Simulation summary

Formula; Symmetry; Case; Theory; Remark; Result; measured
Mo₂S₃Se; #156; neutral missing Mo atom (VMo) (next to 6 S), 24-atom cell, from the pure elements; GGA-PBE; doubtful: it includes the strain energy of another functional's geometry; defect formation enthalpy ΔHf 6.57 eV; -
LaYAl₂O₆; #155; Cd at the Al position (CdAl), 1 in 8; LDA; doubtful: it includes the strain energy of another functional's geometry; substitution energy E_sub 8.84 eV; -
HgZnS₂; #156; Al at the Hg position (AlHg) (site 3 of 3), 1 in 9; PET-OMat-S+D3(BJ) (machine-learned potential); -; substitution energy E_sub -2.34 eV; -
rhombohedral In₂O₃; -; N at the O position (NO), 16.7% N; r²SCAN; -; "a 5.578 Å; lattice constant c 14.64 Å; ⟨d⟩ from the doped site to its 4 NNs 2.250 Å; relative change in volume per atom 1.998 %"; -
MgCdZnO₃; #8; -; GGA-PBEsol; -; "calculated largest gap near EF 0.734 eV; calculated HOMO-LUMO gap 0.734 eV"; -
BaMgC2O6; R-3m; -; PBE0@PBE; -; calculated minimum direct band gap 7.068 eV; -
B2 LiMg; #221; -; r2SCAN+D3(BJ); -; density of electronic states g(E) within roughly 0.4 eV on either side of the Fermi level 0.383 states/eV per atom; -
ZrTi₃N₄; #65; P at the N position (PN) (next to 5 Ti and 1 Zr), 1 in 16; LDA; doubtful: it includes the strain energy of another functional's geometry; substitution energy E_sub 4.06 eV; -
HfZrS2Se2; C2/m; sheet, 1 layer; LDA; -; ionization energy 5.91 eV; -
Mn2IrGe; F-43m; -; r²SCAN; -; "density of electronic states g(E) within roughly 0.4 eV on either side of the Fermi level 0.886 states/eV per atom; spin polarization P close to the Fermi level -46.57 %; highest spin moment of any atom 3.262 Bohr magnetons"; -
(101̄0) ScGaN₂ surface; #166; 4.5 Å film; GGA-PBE; -; "avg. NN distance rNN 1.943 Å; distance between the top and bottom atomic planes of the slab 4.473 Å; closest atom–atom distance 1.769 Å"; -
(110) alpha-WSi₂ surface; -; 20.4 Å film; r2SCAN+SOC; doubtful: it includes the strain energy of another functional's geometry; surface energy per unit area 2.38 J/m^2; -
GaS; R-3m; sheet, 2 layers; PBE0@PBE; -; calculated minimum direct band gap 3.569 eV; GaS (3-layer polytype, R-3m): band gap 2.55 eV (film, room-temperature photoluminescence)
Zn₂SnGeO₆; #146; neutral Sn on the Zn site (SnZn) (site 2 of 2), 40-atom cell; GGA-PBEsol; -; "average displacement of first-nearest-neighbor atoms away from the defect site 0.241 Å; largest displacement of a host atom 0.252 Å"; -
La₂H₅; #141; -; GGA-PBE; -; density of electronic states g(E) within roughly 0.4 eV on either side of the Fermi level 0.190 states/eV per atom; -
BiSb₃Se₂Te₄; #6; -; PBE+D3(BJ); -; average interlayer spacing 9.755 Å; -